Computed values

| crystal | symmetry | experiment | method | atomic volume [Å³/atom] |
|---|---|---|---|---|
| NaFe2Cl7 | P21 | - | PBE | 36.0 |
| monoclinic ordered AuTe₀.₅Se₀.₅ | Cm | - | r2SCAN+D4 | 25.4 |
| hexagonal NiZr₂NbTe₆ | P6₃22 | - | LDA | 23.4 |
| cubic KHg₂In | Fm-3m | - | r2SCAN | 28.1 |
| LiSbSiO4 | P21 | - | r2SCAN+U | 13.6 |
| monoclinic CrCl₂ (chromium dichloride) | C2/m | CrCl2 (Pnnm): volume 22.88 Å³/atom (diffraction) | r2SCAN+U+rVV10 | 22.7 |
| tetragonal Li₅AgBi₂ | P-4m2 | - | PBE | 19.5 |
| rhombohedral Co₄Be₃ | R-3 | - | r2SCAN | 9.0 |
| K2NaMoF6 | Fm-3m | volume 15.36 Å³/atom (diffraction) | PBE | 16.2 |
| bct5 elemental silicon | - | Si (Fd-3m): volume 20.02 Å³/atom (298 K, diffraction) | r2SCAN | 17.5 |
| IrBi2 | Pnnm | - | r2SCAN | 25.4 |
| trigonal VO₂F (vanadium dioxide fluoride) | P3₁ | - | r2SCAN+U | 12.0 |
| hexagonal AcBeSi | P6₃/mmc | - | r2SCAN | 22.4 |
| trigonal Ag₂O (argentous oxide) | P3₁21 | Ag2O (Pn-3m): volume 17.98 Å³/atom (diffraction) | PBE | 14.8 |
| tetragonal Tl₅Se₂Br | I4/mcm | - | HSE06+D3 | 28.9 |
| monoclinic K₄MnN₃ | C2/m | - | r2SCAN | 26.1 |
| triclinic N₂S₄O₄ | P1 | - | r2SCAN+D4 | 16.4 |
| orthorhombic BaMnAs₂ | Amm2 | - | r2SCAN | 26.2 |
| rhombohedral Cs₃Bi₂F₉ | R-3m | - | r2SCAN+rVV10 | 24.8 |
| trigonal Zn₄FeScO₇ | P3m1 | - | r2SCAN+U | 11.6 |
| orthorhombic WHI₂ | Imm2 | - | r2SCAN+U+rVV10 | 30.7 |
| V2MoO6F4 | Fmm2 | - | r2SCAN+rVV10 | 13.1 |
| tetragonal Sr₂MnRuO₆ | I4/m | - | HSE06 | 11.9 |
| tetragonal Fe₂F₇ | I4/mmm | - | r2SCAN+U | 12.8 |